Computed values

rhombohedral Mn₃CaO₆ (#146) by r²SCAN => heat of formation -2.32 eV atom⁻¹
orthorhombic TaLi₃O₄ (#62) by HSE => heat of formation -2.55 eV atom⁻¹
hexagonal MnB₂ (#191), spin polarisation off by r²SCAN => heat of formation 0.02 eV atom⁻¹; vs lab value: MnB2 (hexagonal, P6/mmm): formation enthalpy -94.1 kJ/mol (298.15 K)
CaNiN (P42/mmc) by GGA-PBEsol => heat of formation -0.75 eV atom⁻¹
tetragonal Cu₂YC₂ (#139) by r²SCAN => heat of formation 0.13 eV atom⁻¹
cubic Ir₂ScLi (#225) by r²SCAN => heat of formation -0.52 eV atom⁻¹
cubic ZnOs₂Ta (#225) by GGA-PBE => heat of formation -0.12 eV atom⁻¹
orthorhombic PtLuSi₂ (#71) by r²SCAN => heat of formation -0.98 eV atom⁻¹
triclinic Mg₅TeSe₃S (#1) by r²SCAN+rVV10 => heat of formation -1.39 eV atom⁻¹
monoclinic SnNa₂Se₂S (#9) by r²SCAN+rVV10 => heat of formation -0.93 eV atom⁻¹
monoclinic AuPdRbS₂ (#12) by r²SCAN+rVV10 => heat of formation -0.72 eV atom⁻¹
triclinic PtPdMn₂La₄O₁₂ (#2) by r²SCAN+U => heat of formation -2.63 eV atom⁻¹
CuAlSiSe4 (I-4) by HSE => heat of formation -0.65 eV atom⁻¹
orthorhombic Tl₃SbTeSe₂ (#19) by r²SCAN+rVV10 => heat of formation -0.37 eV atom⁻¹
2H-NiBaO₃ by GGA-PBE => heat of formation -1.69 eV atom⁻¹
Ti (Fm-3m) by optB86b-vdW => heat of formation 0.07 eV atom⁻¹
cubic Rh₇Zr₄Ge₆ (#229) by r²SCAN => heat of formation -0.91 eV atom⁻¹
orthorhombic PdCs₂Sb₂ (#63) by r²SCAN+rVV10 => heat of formation -0.62 eV atom⁻¹
rhombohedral BaSiO₃ (#166) by r²SCAN => heat of formation -2.99 eV atom⁻¹; vs lab value: BaSiO3 (orthorhombic, P212121): formation enthalpy -1608 kJ/mol
Ni4PdO5 (I4/m) by r²SCAN+U => heat of formation -0.99 eV atom⁻¹
Sr2FeMoO6 (P21/c) by r²SCAN+U => heat of formation -2.55 eV atom⁻¹
monoclinic Sb₂Te₃ (#11) by r²SCAN+D4 => heat of formation -0.01 eV atom⁻¹; vs lab value: Sb2Te3 (rhombohedral, R-3m): formation enthalpy -56.5 kJ/mol (298 K)
NaNO3 (P-1) by r²SCAN => heat of formation -0.97 eV atom⁻¹; vs lab value: NaNO3 (R-3c): formation enthalpy -467.9 kJ/mol (298 K)
CsCl-type RuTi by GGA-PBE => heat of formation -0.75 eV atom⁻¹; vs lab value: formation enthalpy -154 kJ/mol (calorimetry)
Ag3VS4 (Pmn21) by r²SCAN+rVV10 => heat of formation -0.47 eV atom⁻¹
triclinic Mn₄Li₅O₁₀ (#1) by r²SCAN+U => heat of formation -2.10 eV atom⁻¹
triclinic TcVCl₅F (#1) by r²SCAN+U => heat of formation -1.47 eV atom⁻¹
monoclinic NiCu₄O₅ (#12) by r²SCAN => heat of formation -0.75 eV atom⁻¹
orthorhombic CoGdC₂ (#38) by r²SCAN+rVV10 => heat of formation -0.36 eV atom⁻¹
rhombohedral BiNa₂AsO₆ (#148) by r²SCAN => heat of formation -1.33 eV atom⁻¹
Co13Ni10B6 (Fm-3m) by r²SCAN => heat of formation -0.11 eV atom⁻¹
cubic Zr₆MgBi₆F₄₄ (#216) by PBE0 => heat of formation -3.28 eV atom⁻¹